CeTe (Fm-3m): calculated and measured properties

### Volume
| source | value | notes |
|---|---|---|
| GGA-PBEsol | 30.26 Å³/atom | calculated |
| r2SCAN+rVV10 | 32.87 Å³/atom | calculated |
| SevenNet-0 (machine-learned potential) | 32.38 Å³/atom | calculated |
| r²SCAN | 33.47 Å³/atom | calculated |
| CHGNet 0.3.0 (machine-learned potential) | 32.15 Å³/atom | calculated |
| MACE-MPA-0 (machine-learned potential) | 32.18 Å³/atom | calculated |
| PW91 | 32.15 Å³/atom | calculated |
| GGA-PBE | 32.4 Å³/atom | calculated |
| measured | 31.95 Å³/atom | diffraction |

### Formation energy
| source | value | notes |
|---|---|---|
| SevenNet-0 (machine-learned potential) | -1.394 eV/atom | calculated |
| r²SCAN | -1.718 eV/atom | calculated |
| GGA-PBEsol | -1.305 eV/atom | calculated |
| GGA-PBE | -1.381 eV/atom | calculated |
| r2SCAN+rVV10 | -1.685 eV/atom | calculated |
| measured | -72 kcal/mol, or -1.56 eV/atom | formation enthalpy, 298 K |

### Lattice constant a
| source | value | notes |
|---|---|---|
| GGA-PBEsol | 6.233 Å | calculated |
| measured | 6.346 Å | NaCl type |
| measured | 6.361 Å | - |
| measured | 6.35 Å | rock-salt |